Cu2 Pt1 Ti1 [Cmmm] by HSE (remark: without LO-TO splitting) → ω_max(Γ) 242 1/cm
Hf1 Si1 Ta1 [Ima2] by r²SCAN (remark: without LO-TO splitting) → ω_max(Γ) 391 1/cm
CdTiSeO6 [P312], on the lattice of CdTiTeO6 by PET-OMAD-S+D3(BJ) (machine-learned potential) (remark: without LO-TO splitting) → ω_max(Γ) 636 1/cm
Ac1 Br1 Mg1 Sn1 [R-3m] by rVV10 (remark: without LO-TO splitting) → ω_max(Γ) 227 1/cm
Ga3BP3Bi [Amm2] by r²SCAN (remark: without LO-TO splitting) → ω_max(Γ) 624 1/cm
Ge1 Na2 S3 Se1 Zn1 [Cm], keeping the Na2ZnSnSeS3 lattice by GGA-PBEsol (remark: without LO-TO splitting) → ω_max(Γ) 348 1/cm
BiS2 (bismuth disulfide) [P-1], keeping the BiSe2 lattice by rVV10 (remark: without LO-TO splitting) → ω_max(Γ) 428 1/cm
MgZn3S2Se2 [R-3m] by r²SCAN (remark: without LO-TO splitting) → ω_max(Γ) 325 1/cm
SnO2 (tin dioxide) [Pbca], +1.5% biaxial strain parallel to (001), zero out-of-plane strain by CAM-B3LYP (remark: doubtful: this method may have relaxed the cell to another structure than the given one; without LO-TO splitting) → ω_max(Γ) 728 1/cm [experiment: unstrained SnO2 (rutile, P42/mnm): highest zone-centre phonon = 779.5 cm⁻¹ (powder, 80 K, Raman spectroscopy)]
Ni1 Sc1 Sn1 [P63mc] by PET-OMat-S (machine-learned potential) (remark: without LO-TO splitting) → ω_max(Γ) 247 1/cm
ZrTe2 (zirconium ditelluride) [R-3m], 1.5 GPa by r2SCAN+D3(BJ) (remark: without LO-TO splitting) → ω_max(Γ) 222 1/cm
Gd2 In1 La1 [P4/mmm] by GGA-PBEsol (remark: not the ground state; without LO-TO splitting) → ω_max(Γ) 125 1/cm
Li7 O6 Ta1 [R3], -2.4% strain applied along the [0001] axis by GGA-PBEsol (remark: without LO-TO splitting) → ω_max(Γ) 748 1/cm
Ba3InO [Pm-3m] by PET-OMAD-S (machine-learned potential) (remark: without LO-TO splitting) → ω_max(Γ) 114 1/cm
Pt2 Si2 Ti1 Zr1 [P-4m2], biaxially strained by -3% in the (001) plane by PET-OMAD-S (machine-learned potential) (remark: without LO-TO splitting) → ω_max(Γ) 358 1/cm
As4 Bi1 Ga3 In2 [I-4m2] by GGA-PBEsol (remark: without LO-TO splitting) → ω_max(Γ) 246 1/cm
At3 La1 [Cmcm] by rVV10 (remark: without LO-TO splitting) → ω_max(Γ) 125 1/cm
La1 Pt1 Zn1 [P-6m2] by rev-vdW-DF2 (remark: without LO-TO splitting) → ω_max(Γ) 182 1/cm
Mg2LaAgF8 [I4/mmm] by GGA-PBEsol (remark: without LO-TO splitting) → ω_max(Γ) 454 1/cm
YHfN2 [R-3m] by HSE (remark: without LO-TO splitting) → ω_max(Γ) 568 1/cm
Ru3RhAl4 [Pmmm] by MACE-MPA-0 (machine-learned potential) (remark: without LO-TO splitting) → ω_max(Γ) 328 1/cm
Ag2 Ca1 S2 [P-3m1] by GGA-PBEsol (remark: without LO-TO splitting) → ω_max(Γ) 259 1/cm
Ni5 Ti1 [Cmmm] by EAM (force field) (remark: without LO-TO splitting) → ω_max(Γ) 342 1/cm
Sb2Se2Te [R-3m], +3% shear strain between [11-20] and [0001] by rVV10 (remark: without LO-TO splitting) → ω_max(Γ) 178 1/cm
Ba1 Bi2 O2 S3 Sr1 [Cm] by HSE (remark: without LO-TO splitting) → ω_max(Γ) 582 1/cm
γ′-tetranickel nitride, biaxially strained by +1.2% in the (001) plane by CHGNet 0.3.0 (machine-learned potential) (remark: without LO-TO splitting) → ω_max(Γ) 461 1/cm
Al2 As1 In3 Sb4 [R3m], 0.5 GPa by PET-MAD-S 1.6+D3(BJ) (machine-learned potential) (remark: without LO-TO splitting) → ω_max(Γ) 359 1/cm
Co1 Mo3 Rh2 [P-6m2], 8 GPa by PET-OMat-S (machine-learned potential) (remark: without LO-TO splitting) → ω_max(Γ) 263 1/cm
O1 Sc2 Sn1 [R-3m] by SevenNet-0 (machine-learned potential) (remark: without LO-TO splitting) → ω_max(Γ) 329 1/cm
Cd1 F6 Li1 Rb1 [P312] by HSE (remark: without LO-TO splitting) → ω_max(Γ) 451 1/cm
Ca2 Mo1 O5 [C2], 6 GPa by r²SCAN (remark: without LO-TO splitting) → ω_max(Γ) 830 1/cm
Mg1 Pb3 S4 [R-3m] by r²SCAN (remark: without LO-TO splitting) → ω_max(Γ) 285 1/cm